DFT results

At the r2SCAN+rVV10 level, substitutional bromine on the selenium site (site 1 of 3) in trigonal Pt₂SSe₃ (P3m1) (with 8.33% bromine) shows a lattice parameter along the a axis of 3.687 Å, a cell parameter along the c axis of 10.57 Å, a doped-site bond distance d_avg, averaged over the 3 nearest neighbours of 2.680 Å and a per-atom volume change ΔV/V_0 of 0.437 %.
According to DFT-r2SCAN, monoclinic Ta₂NbMo₈ (C2/m) has a lattice parameter along the a axis of 16.26 Å, a unit cell dimension b of 3.185 Å, a cell parameter along the c axis of 7.137 Å, a calculated density of 11.39 g/cm³, an average distance from each atom to its closest neighbor of 2.738 Å and a conventional unit cell angle β of 105.4 degrees.
According to DFT-r2SCAN, substitutional zinc on the boron site in orthorhombic Li₂BF₅ (Fddd) (site fraction 1/4) has a lattice parameter along the a axis of 7.579 Å, a unit cell dimension b of 7.542 Å, a cell parameter along the c axis of 11.83 Å, a doped-site bond distance d_avg, averaged over the 4 nearest neighbours of 1.835 Å and a per-atom volume change ΔV/V_0 of 8.131 %.
At the DFT-HSE06 level, monoclinic potassium tetrafluoromanganate(III) (KMnF₄) (P2₁/c) shows a lattice parameter along the a axis of 5.852 Å, a unit cell dimension b of 7.749 Å, a cell parameter along the c axis of 7.786 Å, a calculated density of 3.199 g/cm³, an average distance from each atom to its closest neighbor of 1.980 Å and a conventional unit cell angle β of 90.84 degrees. In the lab, KMnF4 (P21/c) shows a = 5.744 Å (19.1 K, neutron powder diffraction, on the paper's own axes).
At the DFT-r2SCAN level, NiAuIn4 (P4/mmm) shows a lattice parameter along the a axis of 4.450 Å, a cell parameter along the c axis of 6.504 Å, a calculated density of 9.217 g/cm³, an average distance from each atom to its closest neighbor of 2.708 Å and a min. internuclear distance of 2.682 Å.
According to DFT-PBEsol, BaLa2RuO6 (R-3) has a lattice parameter along the a axis of 6.247 Å and a cell parameter along the c axis of 13.80 Å.
According to DFT-PBEsol, YLuGe2O7 (C2) has a lattice parameter along the a axis of 6.908 Å, a unit cell dimension b of 9.039 Å and a cell parameter along the c axis of 4.944 Å.
According to DFT-r2SCAN, tetragonal Mg₂FeRh₄Ge (P4/mmm) has a lattice parameter along the a axis of 4.276 Å and a cell parameter along the c axis of 6.060 Å.
At the DFT-r2SCAN level, alpha-Sr₂VO₄ shows a lattice parameter along the a axis of 3.804 Å, a cell parameter along the c axis of 12.71 Å, a calculated density of 5.240 g/cm³, an average distance from each atom to its closest neighbor of 2.100 Å and an average distance d_avg from Sr to the 9 nearest atoms of 2.656 Å. Experimentally, it has a = 3.839, c = 12.548 Å (powder, 305 K, synchrotron XRD).
At the DFT-PBEsol level, substitutional cobalt on the nickel site in cubic Pd₇Ni (Fm3̄m) (site fraction 1/4) shows a lattice parameter along the a axis of 7.677 Å, a doped-site bond distance d_avg, averaged over the 12 nearest neighbours of 2.708 Å and a per-atom volume change ΔV/V_0 of 0.054 %.
According to DFT-r2SCAN, Ni substituting for Si (site 5 of 5) in SiC (P3m1) (1 in 35) has a lattice parameter along the a axis of 3.079 Å, a cell parameter along the c axis of 12.62 Å, a doped-site bond distance d_avg, averaged over the 4 nearest neighbours of 1.953 Å and a per-atom volume change ΔV/V_0 of 0.229 %.
According to DFT-PBEsol, a (112̄0) surface slab of BaSrCu₂Si₂ (film thickness ~8 Å) has a lattice parameter along the a axis of 7.094 Å, a unit cell dimension b of 9.506 Å, an average distance from each atom to its closest neighbor of 2.585 Å and a distance between the outermost atomic planes of 6.553 Å.
At the DFT-PBEsol level, Au substituting for Cu in MnCuGa (P63/mmc) (1 in 12) shows a lattice parameter along the a axis of 4.114 Å, a cell parameter along the c axis of 5.274 Å, a doped-site bond distance d_avg, averaged over the 11 nearest neighbours of 2.673 Å and a per-atom volume change ΔV/V_0 of 1.723 %.
At the DFT-r2SCAN level, monoclinic Ba₆Ga₂O (P2₁/c) shows a lattice parameter along the a axis of 7.764 Å, a unit cell dimension b of 8.216 Å and a cell parameter along the c axis of 13.47 Å.
According to DFT-r2SCAN, C substituting for N in Zr2N2S (P-3m1) (1 in 12) has a lattice parameter along the a axis of 3.627 Å, a cell parameter along the c axis of 6.451 Å, a doped-site bond distance d_avg, averaged over the 4 nearest neighbours of 2.181 Å and a per-atom volume change ΔV/V_0 of 0.622 %.
At the DFT-r2SCAN level, tetragonal GeSi₃ (P4̄m2) shows a lattice parameter along the a axis of 3.888 Å and a cell parameter along the c axis of 10.97 Å.
According to DFT-r2SCAN, Sr2Fe2OSe2F2 (I4/mmm) has a lattice parameter along the a axis of 4.073 Å and a cell parameter along the c axis of 18.72 Å.
According to DFT-r2SCAN, tetragonal CaZn₂Si₂ (I4/mmm) has a lattice parameter along the a axis of 4.200 Å and a cell parameter along the c axis of 10.14 Å. When CaZn2Si2 (I4/mmm) is measured, a = 4.17, c = 10.58 Å.
According to DFT-r2SCAN, FePSe (P21/c) has a lattice parameter along the a axis of 5.710 Å, a unit cell dimension b of 5.685 Å and a cell parameter along the c axis of 5.768 Å.
At the DFT-r2SCAN level, Nb substituting for Hf in SrHfO3 (R-3c) (1 in 6) shows a lattice parameter along the a axis of 5.805 Å, a cell parameter along the c axis of 13.99 Å, a doped-site bond distance d_avg, averaged over the 6 nearest neighbours of 2.049 Å and a per-atom volume change ΔV/V_0 of -0.667 %.
At the DFT-r2SCAN level, Te substituting for Po in Ba2CuPoO6 (Fm-3m) (1 in 4) shows a lattice parameter along the a axis of 8.230 Å, a doped-site bond distance d_avg, averaged over the 6 nearest neighbours of 1.940 Å and a per-atom volume change ΔV/V_0 of -1.083 %.
According to DFT-r2SCAN, orthorhombic Ta₄Mo₂Zn₃Ga (Amm2) has a lattice parameter along the a axis of 3.454 Å, a unit cell dimension b of 9.537 Å, a cell parameter along the c axis of 9.573 Å, an average distance d_avg from Ga to the 9 nearest atoms of 2.633 Å and an average distance d_avg from Zn to the 9 nearest atoms of 2.624 Å.
At the DFT-HSE06 level, monoclinic FeBi₂F₈ (C2/m) shows a lattice parameter along the a axis of 9.987 Å, a unit cell dimension b of 7.340 Å, a cell parameter along the c axis of 4.774 Å, a calculated density of 6.320 g/cm³, an average distance from each atom to its closest neighbor of 2.106 Å and a conventional unit cell angle β of 110.0 degrees.
At the DFT-r2SCAN level, rhombohedral YNi₂CuGa₄ (R3̄m) shows a lattice parameter along the a axis of 4.064 Å, a cell parameter along the c axis of 25.66 Å, a calculated density of 7.450 g/cm³, an average distance from each atom to its closest neighbor of 2.527 Å and a min. internuclear distance of 2.457 Å.